Calculated properties

Q: What does CHGNet 0.3.0+D3(BJ) (machine-learned potential) give for fcc Ar?
A: The volume is 41 A^3/atom.

Q: What does PET-OMat-S (machine-learned potential) give for BaSrTi2O6 (P4/mmm, No. 123)?
A: The volume is 13 A^3/atom.

Task: estimate the r2SCAN result for CaAg2Se2 (P-3m1, No. 164).
Answer: volume 23 A^3/atom

Q: What does r2SCAN give for CsLaPbF6 (P321, No. 150) (P3-type order, 40% pairs of dissimilar atoms)?
A: The volume is 17 A^3/atom.

Q: What does EAM (force field) give for FeCu2Pt2Pd4 (Imm2)?
A: The volume is 14 A^3/atom.

Task: estimate the r2SCAN result for Ti2TaMoC3 (P-1) (+1% biaxial strain in the (010) plane).
Answer: volume 12 A^3/atom

Task: estimate the PET-OMat-S+D3(BJ) (machine-learned potential) result for Ca3YNP2 (Immm, No. 71) (-1.5% uniaxial strain parallel to [001]).
Answer: volume 21 A^3/atom

Task: estimate the PET-OMat-S (machine-learned potential) result for UIrPb2 (Immm, No. 71).
Answer: volume 26 A^3/atom

Q: What does PBEsol give for Ag4Cl2IBr (Ama2, No. 40)?
A: The volume is 28 A^3/atom.

Task: estimate the PET-MAD-S 1.6 (machine-learned potential) result for SnCd4SeTe4 (I4/mmm, No. 139).
Answer: volume 28 A^3/atom

Task: estimate the SevenNet-l3i5 (machine-learned potential) result for AlHf2NbO8 (I-4m2, No. 119) (-0.8% equibiaxial strain in (001)).
Answer: volume 12 A^3/atom

Task: estimate the PET-MAD-S 1.6 (machine-learned potential) result for HfTiRh6In4 (Amm2) (+2% biaxial strain in the (001) plane) (remark: doubtful: it relaxed to a cell whose proportions differ from the given one's by over 8%).
Answer: volume 17 A^3/atom

Task: estimate the r2SCAN result for Zn3Ge (Immm).
Answer: volume 16 A^3/atom

Q: What does HSE06 give for HfIrSi5 (P4/mmm, No. 123)?
A: The volume is 16 A^3/atom.

Q: What does PBEsol give for ZrNb2Si3Ge3 (C2)?
A: The volume is 16 A^3/atom.

Q: What does r2SCAN give for MgCd2SnO4 (Imm2, No. 44) (at a pressure of 15 GPa)?
A: The volume is 12 A^3/atom.

Task: estimate the PBEsol result for HfNiC2 (P4/nmm, No. 129).
Answer: volume 10 A^3/atom

Measurements on SiS2 (I-42d) find a volume of 21.34 Å³/atom (diffraction).
Task: estimate the rev-vdW-DF2 result for SiS2 (Pa-3, No. 205).
Answer: volume 16 A^3/atom

Q: What does r2SCAN give for HfTi3O8 (C222, No. 21)?
A: The volume is 12 A^3/atom.

Q: What does r2SCAN give for TaNb6 (I4/mmm, No. 139)?
A: The volume is 18 A^3/atom.

Q: What does PBEsol give for HfTaV2C4 (C2/m, No. 12) (+3% uniaxial strain parallel to [100])?
A: The volume is 10 A^3/atom.

Task: estimate the PBEsol result for Ag3BiO4 (P1, No. 1).
Answer: volume 14 A^3/atom

Q: What does PET-OMAD-S (machine-learned potential) give for SnTe2 (P-3m1)?
A: The volume is 30 A^3/atom.

Task: estimate the PBEsol result for SrBaHf2O6 (P4/mmm, No. 123).
Answer: volume 14 A^3/atom